| compound | space group | method | formation energy [eV/atom] | experiment |
|---|---|---|---|---|
| Ra₅CrN₅ | #12 | r2SCAN+rVV10 | -0.81 | - |
| HoFeRu | #74 | r²SCAN | -0.27 | - |
| Hg₃BeS₄ | #121 | r²SCAN | -0.44 | - |
| ZrW2O8 | P213 | r2SCANh | -2.64 | - |
| NdThCo₄ | #160 | r²SCAN | 0.01 | - |
| AgCu2SbTe4 | I-42m | r2SCANh | -0.12 | - |
| rhodonite (MnSiO3) | P-1 | r2SCAN+U | -2.71 | formation enthalpy -302.5 kcal/mol, or -2.624 eV/atom (298 K) |
| tetragonal LaVO4 | I41/amd | HSE06+D3 | -3.13 | - |
| V₃MoO₆ | #146 | r²SCAN | -2.43 | - |
| GeSe₂ | #227 | r²SCAN | -0.13 | GeSe2 (P21/c): formation enthalpy -102 kJ/mol (by combustion calorimetry in fluorine) |
| SmRh₃C | #221 | r²SCAN | -0.50 | - |
| CuTi₄Se₈ | #12 | r2SCAN+rVV10 | -1.20 | - |